Calculated properties

We ran r2SCAN on LaRu2SiAs [I4mm] (at 6 GPa) and found that its DOS within ~0.2 eV of EF is 0.409 states/eV per atom.

We ran LDA on K2LiSb [R3m] and found that its average volume per atom is 30.2 Å³/atom.

When intermetallic ScPd [Pm-3m] is calculated with PBEsol, the lattice parameter a is 3.267 Å, the mass per unit volume is 7.212 g/cm3 and the ⟨dNN⟩ is 2.829 Å. Measurements on ScPd (Pm-3m) find a = 3.283 Å (experimental lattice constant quoted from earlier work).

When ordered Zn0.25Cd0.75SbP [P1] is calculated with r2SCAN, the E_f is -0.06 eV per atom.

When copper sulfide (CuS) [P63mc] is calculated with r2SCAN, the DOS within ~0.4 eV of EF is 0.772 states/eV per atom.

We ran PBEsol on magnesium zinc indium oxide (MgZn2In2O6) [R3m] and found that its electron effective mass m* is 0.18 m0.

When Zn3CdP8 [P1] is calculated with PBEsol, the polycrystalline longitudinal sound velocity is 5.755 km/s, the transverse elastic wave velocity in the polycrystal is 3.238 km/s and the Debye temperature from elastic wave velocities is 394.2 K.

We ran vdW-DF3-opt2 on Hf2CuAl [Amm2] and found that its computed VBM–CBM gap is 0.00 eV.